Calculated properties

According to MACE-MPA-0 (machine-learned potential), ordered Mg$_{0.25}$Zn$_{0.75}$O (P$\bar{4}$m2) (ε_[110] = +3%, uniaxial) has a V/N of 12 A^3/atom.
According to DFT-PBEsol, ZrIrP$_2$ (P4/nmm) has a V/N of 16 A^3/atom.
At the RPBE+D3 level, zinc blende GaSb (F$\bar{4}$3m) (+2% (001) biaxial strain) shows a V/N of 30 A^3/atom.
At the DFT-PBEsol level, Al2S3 (R-3c) shows a V/N of 17 A^3/atom.
According to PET-MAD-S 1.6 (machine-learned potential), ordered Mg$_{0.75}$Zn$_{0.25}$O (Pm$\bar{3}$m) has a V/N of 9 A^3/atom.
At the optB88-vdW level, Ga4TeSeS2 (P3m1) (-1% uniaxial strain along [1-100]) shows a V/N of 25 A^3/atom.
According to PET-MAD-S 1.6 (machine-learned potential), Co$_2$NiPbO$_4$ (P2/m) has a V/N of 11 A^3/atom.
At the DFT-PBE level, defect chalcopyrite Ga$_2$ZnS$_4$ (I$\bar{4}$) (+2% (001) biaxial strain) shows a V/N of 22 A^3/atom.
At the DFT-PBEsol level, Cu3Te2Se (P-6m2) shows a V/N of 23 A^3/atom.
At the PET-OMat-S (machine-learned potential) level, ordered Ru$_2$Ge$_{0.5}$Sn$_{0.5}$ (P$\bar{6}$) shows a V/N of 16 A^3/atom.
At the DFT-PBEsol level, Zn$_2$KBO$_3$Cl$_2$ (R32) (+1.6% (0001) biaxial strain) shows a V/N of 21 A^3/atom.
At the DFT (LDA) level, C$_3$Si$_2$ (R3m) shows a V/N of 9 A^3/atom.
According to PET-OMat-S (machine-learned potential), Hg$_4$ScY$_3$ (Im$\bar{3}$m) has a V/N of 25 A^3/atom.
According to PET-OMat-S+D3(BJ) (machine-learned potential), Mo2S3Se (P21/m) has a V/N of 18 A^3/atom.
According to DFT-PBE, ScLaO$_3$ (P3m1) has a V/N of 14 A^3/atom. As measured, ScLaO3 (Pnma) has a volume of 13.31 Å³/atom (diffraction).
At the SCAN level, In$_3$AsSb$_2$ (I$\bar{4}$m2) shows a V/N of 32 A^3/atom.
According to MACE-MPA-0 (machine-learned potential), TiBiAl2O6 (R32) has a V/N of 10 A^3/atom.
According to rev-vdW-DF2, PbO (P6$_3$mc) has a V/N of 22 A^3/atom. In experiments on PbO (P4/nmm), the volume is 19.64 Å³/atom (2 K, diffraction).
According to PBE+D3(BJ), In2Ga6Se5S3 (P3m1) has a V/N of 24 A^3/atom.
According to DFT-r2SCAN, Al$_{10}$WTa (P312) (ε_[11$\bar{2}$0] = -1.2%, uniaxial) has a V/N of 15 A^3/atom.
According to SevenNet-0 (machine-learned potential), Hg$_6$CdCaS$_8$ (P$\bar{4}$2m) has a V/N of 28 A^3/atom.
According to MACE-MPA-0 (machine-learned potential), Ti$_4$Hf$_4$Si$_5$ (Cmmm) (-1.5% (001) biaxial strain) (remark: doubtful: it relaxed to a cell whose proportions differ from the given one's by over 8%) has a V/N of 18 A^3/atom.
According to DFT (LDA), MnRbTe$_2$ (I$\bar{4}$m2) (+1.5% (001) biaxial strain) has a V/N of 31 A^3/atom.
At the GFN1-xTB (tight binding) level, Mo$_3$NbS$_7$Se (P3m1) (-0.5% (0001) biaxial strain) (remark: doubtful: it relaxed to a cell whose proportions differ from the given one's by over 8%) shows a V/N of 17 A^3/atom.